Simulation summary

r²SCAN predicts that trigonal La2SeSHF (space group P3m1) (1 + 1 superlattice) has a low-frequency dielectric constant of 16.7.

MACE-MPA-0 (machine-learned potential) gives tetragonal Pt4Ag6LiAu (space group I4/mmm) a Hill shear modulus of 39.78 GPa, an E_Hill of 106.7 GPa, an elastic stiffness coefficient c11 of 143.2 GPa, an elastic stiffness coefficient c12 of 105.0 GPa, an elastic stiffness coefficient c13 of 92.30 GPa and an elastic stiffness coefficient c33 of 142.6 GPa.

MACE-MPA-0+D3(BJ) (machine-learned potential) predicts that Cd4HgSe5 (space group R3m) (remark: without LO-TO splitting) has a highest phonon wavenumber at q = 0 (without LO–TO splitting) of 191 cm⁻¹.

MACE-MPA-0 (machine-learned potential) gives orthorhombic barium metaniobate (space group Pbam) an average volume per atom of 14.6 Å^3/atom. Experiment gives BaNb2O6 (P21/c) a volume of 13.86 Å³/atom (diffraction).

PET-OMAD-S (machine-learned potential) predicts that tetragonal Na2ZnSiS4 (space group I-4) has an elastic stiffness coefficient c44 of 23.59 GPa, a Poisson's ratio νH in the Hill approximation of 0.351, a longitudinal wave velocity of the polycrystalline aggregate of 4.480 km/s, a transverse elastic wave velocity in the polycrystal of 2.147 km/s and a Debye temperature from elastic constants of 257.5 K.

r²SCAN predicts that chalcopyrite magnesium silicon arsenide (space group I-42d) has a lowest zone-centre optic mode frequency (negative when imaginary) of 85.86 cm⁻¹, a mean electronic dielectric constant ε∞ of 8.695 and a n∞ (orientational average) of 2.949.

GAM predicts that tetragonal Li3Au4Zn (space group P4/mmm) (remark: doubtful: it relaxed to a cell whose proportions differ from the given one's by over 8%) has an average volume per atom of 16.8 Å^3/atom.

HSE03 gives wurtzite AlAs (space group P63mc) (at 3 GPa) an average volume per atom of 22.1 Å^3/atom. In experiments on AlAs (F-43m) at ambient pressure, the volume is 22.67 Å³/atom (diffraction).